DFT results

At the r2SCAN meta-GGA level, Na2ZnGeS3Te (Cm) shows an electron effective mass of 0.27 electron masses.
According to GGA-PBEsol, Cu2HgSnSe2Te2 (Fmm2, #42) (-1% [010] uniaxial strain) (remark: without LO-TO splitting) has a highest zone-center phonon of 206 cm⁻¹.
At the GGA-PBEsol level, WAu2Ag (P4/mmm) shows a bulk modulus of 188 GPa.
At the r2SCAN meta-GGA level, Ba2O (P4/nmm, #129) shows a lattice constant a of 5.106 Å, a lattice constant c of 9.601 Å, a density of 3.856 g/cm³ and a mean distance to the nearest neighbour of 2.527 Å.
According to DFT-LDA, Sc2Rh4Cu2B (I4/mmm, #139) (remark: doubtful: it includes the strain energy of another functional's geometry) has a formation energy of -0.70 eV per atom.
At the GGA-PBEsol level, BaNi2P2 (I4/mmm, #139) ((001)-plane biaxial strain: +2.4%) shows a strain normal to the (001) plane of -2.750 %.
At the HISS level, LaScS2 (P4/mmm, #123) (remark: without LO-TO splitting) shows a highest zone-center phonon of 340 cm⁻¹.
At the LAK level, InB3N4 (P-43m, #215) shows a hole mass (harmonic mean over directions) of 0.837 m_e.
According to DFT-LDA, palladium ((111)-plane biaxial strain: -1.5%) has a volume of 13.9 Å³ per atom. Experimentally, unstrained Pd (Fm-3m) has a volume of 14.71 Å³/atom (diffraction).
According to HSE06 hybrid DFT, K5AuBr4 (C2/m, #12) (in the K5AuCl4 lattice) has a calculated smallest direct gap of 4.005 eV.
At the rVV10 level, YInI4 (C2/m) shows a bulk modulus of 14 GPa.
According to HSE06 hybrid DFT, CsRbS2 (Imm2, #44) has a calculated smallest direct gap of 3.003 eV.
According to HSE06+BSE, rock-salt SrO (Fm-3m) (-0.8% biaxial strain in the (001) plane) has a refractive index at 589 nm with excitons of 2.080. Experimentally, unstrained SrO (rock-salt, Fm-3m) has a refractive index of 1.87 (at 589 nm).
At the r2SCAN meta-GGA level, Ge3Si11 (I-4m2) shows a density of 3.027 g/cm³, a mean distance to the nearest neighbour of 2.368 Å, a lattice constant a of 3.880 Å, a lattice constant c of 38.39 Å and a mean distance from the Ge site to its 4 nearest neighbours of 2.393 Å.
According to GGA-PBEsol, Ba2Bi3 (Immm) has a formation energy of -0.82 eV per atom.
According to PET-OMAD-S (machine-learned potential), La6Cu3Ni (Amm2, #38) (-0.5% [010] uniaxial strain) has an energy relative to the unstrained cell of 0.075 meV/atom and a uniaxial stress, positive in tension of -0.208 GPa.
At the DFT-LDA level, CsLuSSe (R3m) shows a volume of 27.3 Å³ per atom.
At the r2SCAN meta-GGA level, Li4HF3 (Pm-3m, #221) shows a volume of 8.0 Å³ per atom.
At the HSE06 hybrid DFT level, potassium hexachlorostannate(IV) (P-3m1, #164) shows a calculated band gap of 4.05 eV.
According to PET-OMat-S (machine-learned potential), WNb2C2Si (P63/mmc) has a volume of 12.9 Å³ per atom.
According to AM05, HfZr3Zn2 (P4mm, #99) has a density of states within about 0.2 eV of the Fermi level of 1.007 states/eV per atom.
According to GGA-PBEsol, Mg3Cd4S5Se2 (R3m) has a bulk modulus of 56 GPa.
At the r2SCAN meta-GGA level, YTaGa (P4/nmm) shows a density of states within about 0.2 eV of the Fermi level of 0.484 states/eV per atom, a Drude plasma energy (mean over directions) of 3.420 eV, a Drude plasma energy (in the basal plane) of 4.154 eV, a resistivity times mean free path, ρλ (mean over directions) of 24.21 10⁻¹⁶ Ω m², a resistivity times mean free path, ρλ (in the basal plane) of 16.54 10⁻¹⁶ Ω m² and a resistivity times mean free path, ρλ (along c) of 337.0 10⁻¹⁶ Ω m².
At the EAM (force field) level, MoCu2 (C2/c, #15) shows a volume of 13.8 Å³ per atom.